DFT results

CuAlTe2 (Pm) by rev-vdW-DF2+U (remark: doubtful; without LO-TO splitting) → ω_max(Γ) 343 1/cm
MnFe7 (Fm-3m), fixed MnNi7 cell by HSE03 (remark: without LO-TO splitting) → ω_max(Γ) 397 1/cm
Sn2Pt2S2Te5Se (Cm) by r²SCAN (remark: doubtful: it relaxed to a cell whose proportions differ from the given one's by over 8%; without LO-TO splitting) → ω_max(Γ) 287 1/cm
MnLi5 (Cmmm) by PBEsol (remark: not the ground state; without LO-TO splitting) → ω_max(Γ) 379 1/cm
Zr4Hf4SiGe3 (I4mm) by PBEsol (remark: without LO-TO splitting) → ω_max(Γ) 327 1/cm
Bi4SOSe2Cl4 (Cm), +4.5% [001] uniaxial strain by r2SCAN+D3(BJ) (remark: without LO-TO splitting) → ω_max(Γ) 484 1/cm
In4AlSb3P2 (Cm), +1% biaxial strain in the (001) plane, other dimensions held by PET-OMAD-S (machine-learned potential) (remark: without LO-TO splitting) → ω_max(Γ) 389 1/cm
In4N3P (Pm) by PET-OMat-S (machine-learned potential) (remark: without LO-TO splitting) → ω_max(Γ) 509 1/cm
PtPd2 (P-3m1), (0001)-plane biaxial strain: +1% by HSE12s (remark: without LO-TO splitting) → ω_max(Γ) 197 1/cm
orthorhombic Sb2Se3 (Pnma), (100)-plane biaxial strain: -2% by r2SCAN+D3(BJ) (remark: without LO-TO splitting) → ω_max(Γ) 232 1/cm; vs expt.: unstrained Sb2Se3 (orthorhombic Pbnm, Pnma): highest zone-centre phonon 213.3 cm⁻¹ (single crystal, Raman spectroscopy)
Cu2YBiO6 (R3) by r²SCAN (remark: doubtful; without LO-TO splitting) → ω_max(Γ) 578 1/cm
thortveitite-type Sc2Si2O7 by r2SCAN+D3(BJ)-ATM (remark: without LO-TO splitting) → ω_max(Γ) 1166 1/cm
VPdAl2 (P4/mmm) by HISS (remark: without LO-TO splitting) → ω_max(Γ) 377 1/cm
L21 MnPd2In, (001)-plane biaxial strain: +0.75% by PBEsol (remark: without LO-TO splitting) → ω_max(Γ) 190 1/cm
TiNiPd2 (P4/mmm), under an applied pressure of 3 GPa by PBEsol (remark: without LO-TO splitting) → ω_max(Γ) 242 1/cm
Ca3Al2As4 (C2/c), -1.2% biaxial strain in the (010) plane by r²SCAN (remark: without LO-TO splitting) → ω_max(Γ) 374 1/cm
Nb5Pb3 (Cmmm) by PET-MAD-S 1.6 (machine-learned potential) (remark: without LO-TO splitting) → ω_max(Γ) 227 1/cm
Rb4SSe (P4/mmm), (001)-plane biaxial strain: -1% by PBEsol (remark: without LO-TO splitting) → ω_max(Γ) 161 1/cm
Li2InCl3 (Immm) by PBEsol (remark: without LO-TO splitting) → ω_max(Γ) 348 1/cm
NaBrCl2 (R-3m) by PBEsol (remark: without LO-TO splitting) → ω_max(Γ) 276 1/cm
LaGaF6 (R-3), fixed LaRhF6 cell by r²SCAN (remark: doubtful: it relaxed to a cell whose proportions differ from the given one's by over 8%; without LO-TO splitting) → ω_max(Γ) 581 1/cm
ZrAgAl2 (P4/mmm) by EAM (force field) (remark: without LO-TO splitting) → ω_max(Γ) 258 1/cm
MnPb2 (I4/mcm) by PBEsol (remark: without LO-TO splitting) → ω_max(Γ) 158 1/cm
HfO2 (P42/nmc), under an applied pressure of 2.5 GPa by r²SCAN (remark: without LO-TO splitting) → ω_max(Γ) 695 1/cm; vs expt.: HfO2 (P21/c) at ambient pressure: highest zone-centre phonon 773 cm⁻¹ (Raman scattering)
Rh3PtAl4 (Pmmm) by r²SCAN (remark: without LO-TO splitting) → ω_max(Γ) 340 1/cm
ZrPd3 (Pm-3m) by r²SCAN (remark: without LO-TO splitting) → ω_max(Γ) 196 1/cm
Pt2Co5NiGe4 (Fmm2) by PBEsol (remark: without LO-TO splitting) → ω_max(Γ) 344 1/cm
BaB2GeO6 (R-3), -1.5% [0001] uniaxial strain by r²SCAN (remark: without LO-TO splitting) → ω_max(Γ) 1240 1/cm
RbPSSe2 (Immm) by PBEsol (remark: without LO-TO splitting) → ω_max(Γ) 508 1/cm
La3Zn2Ga (P4/mmm) by PET-OMat-S (machine-learned potential) (remark: without LO-TO splitting) → ω_max(Γ) 121 1/cm
Ga2S2Te (Cc), +3% [100] uniaxial strain by PBEsol (remark: without LO-TO splitting) → ω_max(Γ) 374 1/cm
In2GaAlP4 (Pm), -1% [010] uniaxial strain by r²SCAN (remark: without LO-TO splitting) → ω_max(Γ) 423 1/cm